LDA predicts that the (1 1 0) facet of Ba5AgZn4 (P4/mmm, no. 123) (5.7 Å slab) has a near-Fermi-level density of states (DOS, window half-width ≈ 0.2 eV) of 0.842 states/eV per atom. PET-OMat-S (machine-learned potential) predicts that a freestanding sheet of YInSe3 (P3m1, no. 156) (1-layer-thick film) (remark: doubtful: it includes the strain energy of another functional's geometry) has a formation energy of -1.17 eV per atom. r2SCAN predicts that Ba4Pt4In2SnPbGe8 (I4mm, no. 107) has a near-Fermi-level density of states (DOS, window half-width ≈ 0.4 eV) of 0.350 states/eV per atom and an energy relative to the composition-weighted average of Ba2Pt2InSnGe4 and Ba2Pt2InPbGe4 in their P4mm forms of 0.018 meV atom⁻¹. HSE06 predicts that Li4CaSb2 (R-3m, no. 166) has a computed band gap of 1.21 eV. HISS predicts that a Sn dopant on a Ti site in Ti2C (I41/amd, no. 141) (substitution level 1/16) has a near-Fermi-level density of states (DOS, window half-width ≈ 0.4 eV) of 0.326 states/eV per atom. HSE06 predicts that the (1 0 0) facet of BaNiAuP (P4/nmm, no. 129) (7.7 Å slab) has a WF of 3.35 eV. PET-MAD-S 1.6 (machine-learned potential) predicts that a neutral Cu interstitial in PbCdSn2Se4 (P-1) (32-atom cell, from the pure elements) has an E_form of 1.01 eV. HSE06 gives the (0 1 0) facet of NiV2S4 (C2/m, no. 12) (4.8 Å slab) a WF of 5.34 eV. mBEEF gives SnTaNbO6 (Cm, no. 8) a computed lowest direct band-gap energy E_dir of 2.981 eV. TM predicts that the (11-20) facet of AlGeP (P3m1, no. 156) (9.8 Å slab) has an E_vac − E_CBM of 4.67 eV. EAM (force field) predicts that NiPt2Ag5 (Cmmm, no. 65) has a Hill shear modulus of 44.32 GPa, an aggregate Young's modulus Y (VRH) of 120.4 GPa, a highest zone-center phonon frequency of the computed cell of 203.5 1/cm, an energy relative to the composition-weighted average of Pt3Ag5 and Ni3Ag5 in their Cmmm forms of 19.70 meV atom⁻¹, a polycrystalline Poisson's ratio ν (Hill average) of 0.359 and a polycrystalline longitudinal sound velocity of 3.885 km/s. PET-OMAD-S (machine-learned potential) gives the (10-11) surface of CaTiO3 (R-3) (13.1 Å film) a surface energy of 1.00 J m-2. LDA gives a neutral missing Au atom in NbAuAl (I4mm, no. 107) (cell size N_atoms = 27) a near-Fermi-level density of states (DOS, window half-width ≈ 0.4 eV) of 0.494 states/eV per atom. r2SCAN+rVV10 predicts that a sheet of Sn2S3Se (P-1) (2 layers) (remark: doubtful) has a m_h* (harmonic average over directions) of 0.480 m_0. LDA predicts that an As dopant on a Se site in Hf2PtS5Se (P3m1, no. 156) (substitution level 1/4) (remark: doubtful) has a net magnetic moment of the simulation cell (spin only) of 0.215 Bohr magnetons and a maximum spin magnetic moment on a single atom of 0.032 Bohr magnetons. MACE-MPA-0 (machine-learned potential) predicts that rocksalt PuSe has a bulk modulus of 64 GPa. Experiment gives it a bulk modulus of 98 GPa (high-pressure experiment). HSE06 gives a neutral Na vacancy in K2NaI3 (Immm) (30-atom cell) a computed widest gap in the density of states around E_F of 4.602 eV and a maximum spin magnetic moment on a single atom of 0.080 Bohr magnetons. PET-MAD-S 1.6 (machine-learned potential) predicts that Y2Ag2MgGa2 (C2/m, no. 12) has a bulk modulus of 67 GPa. r2SCAN gives the (10-10) surface of β-Cr2N (P-31m) (16.3 Å film) a ⟨d_NN⟩ of 1.892 Å, a vertical distance between the film's topmost and bottommost nuclei of 15.24 Å and a shortest interatomic distance of 1.814 Å. PBEsol gives VCo2Si3 (R3m) a volume per atom of 12.8 Å3/atom. r2SCAN+D4 predicts that KNaC2 (Pnma, no. 62) has a computed widest gap in the density of states around E_F of 4.441 eV and a computed occupied-unoccupied gap of 4.441 eV. MS-B86bl predicts that Si2CSn (P2/m, no. 10) has a near-Fermi-level density of states (DOS, window half-width ≈ 0.4 eV) of 0.068 states/eV per atom. AM05 gives a K dopant on a Bi site in Bi2Si3O9 (P63/m, no. 176) (substitution level 1/4) (remark: doubtful: it includes the strain energy of another functional's geometry) a ΔE_sub of 1.95 eV. vdW-DF-C09 gives the (001) surface of Cs2Po5 (C2/m) (5.3 Å film) a computed band gap of 0.49 eV. HSE06 gives the (0 0 1) facet of wolframite-type GaTaO4 (12.4 Å slab) a computed lowest direct band-gap energy E_dir of 4.653 eV. HSE06 gives a neutral missing Bi atom in Bi2Pd (Fm-3m, no. 225) (supercell size: 24 atoms, chemical potential limit: Pd-rich) (remark: doubtful: it includes the strain energy of another functional's geometry) an E_form of 0.81 eV. HSE06 predicts that the (0 1 0) facet of marcasite-type OsTe2 (16.0 Å slab) (remark: doubtful: it includes the strain energy of another functional's geometry) has a surface energy of 1.24 J m-2. PBEsol gives a Rh dopant on a Cu site (next to 8 Cu) in D03 Cu3Al (substitution level 1/24) a near-Fermi-level density of states (DOS, window half-width ≈ 0.4 eV) of 0.267 states/eV per atom. r2SCAN predicts that U4PdPt3Au16 (P-43m, no. 215) has a near-Fermi-level density of states (DOS, window half-width ≈ 0.4 eV) of 0.720 states/eV per atom, a spin polarization near the Fermi level of 39.45 % and a maximum spin magnetic moment on a single atom of 2.537 Bohr magnetons. PBEsol predicts that CaPtP (P63/mmc, no. 194) (remark: without LO-TO splitting) has a highest Γ-point phonon frequency of 346 1/cm. PBEsol gives Cl substituting for Te in Sc2TeSe (P63/mmc) (1 in 8) a ΔE_sub of 0.29 eV. DD-r2SCANH gives a Sb dopant on a Si site in petedunnite (CaZnSi2O6) (substitution level 1/8) (remark: doubtful) a computed widest gap in the density of states around E_F of 3.415 eV.